Computed values

RuW2MoC4 [Pmm2] | r2SCAN meta-GGA (remark: without LO-TO splitting) | highest-frequency Γ mode without LO–TO splitting 734 1/cm
CaCN2 [R-3m] | DFT (PBEsol) (remark: without LO-TO splitting) | highest-frequency Γ mode without LO–TO splitting 2074 1/cm; vs lab value: highest zone-centre phonon 2031 cm⁻¹ (powder, IR absorption)
Ca2PI [R-3m], at a pressure of 2 GPa | DFT (PBEsol) (remark: without LO-TO splitting) | highest-frequency Γ mode without LO–TO splitting 270 1/cm
In2AlN2As [I-4m2] | PET-OMAD-S (machine-learned potential) (remark: without LO-TO splitting) | highest-frequency Γ mode without LO–TO splitting 552 1/cm
ZrZn [Pm-3m] | DFT (PBEsol) (remark: without LO-TO splitting) | highest-frequency Γ mode without LO–TO splitting 180 1/cm
layered alpha-lithium aluminate | PET-OMat-S (machine-learned potential) (remark: without LO-TO splitting) | highest-frequency Γ mode without LO–TO splitting 698 1/cm
CdZnTe2 [P-4m2] | DFT (PBEsol) (remark: without LO-TO splitting) | highest-frequency Γ mode without LO–TO splitting 175 1/cm
IrAgNiAl3 [P4mm] | PET-OMat-S (machine-learned potential) (remark: without LO-TO splitting) | highest-frequency Γ mode without LO–TO splitting 372 1/cm
SrNi2As2 [I4/mmm] | DFT (PBEsol) (remark: without LO-TO splitting) | highest-frequency Γ mode without LO–TO splitting 237 1/cm
Mo2IrCu [Pmm2] | DFT (PBEsol) (remark: without LO-TO splitting) | highest-frequency Γ mode without LO–TO splitting 254 1/cm
ilmenite-type magnesium metagermanate, at a pressure of 12 GPa | DFT (PBEsol) (remark: without LO-TO splitting) | highest-frequency Γ mode without LO–TO splitting 744 1/cm; vs lab value: MgGeO3 (R-3) at ambient pressure: highest zone-centre phonon 722 cm⁻¹ (powder, Raman and infrared spectroscopy)
galena (lead sulfide) [Fm-3m] | DFT (PBEsol) (remark: without LO-TO splitting) | highest-frequency Γ mode without LO–TO splitting 74 1/cm; vs lab value: highest zone-centre phonon 65.04 cm⁻¹ (300 K, zone-centre TO phonon)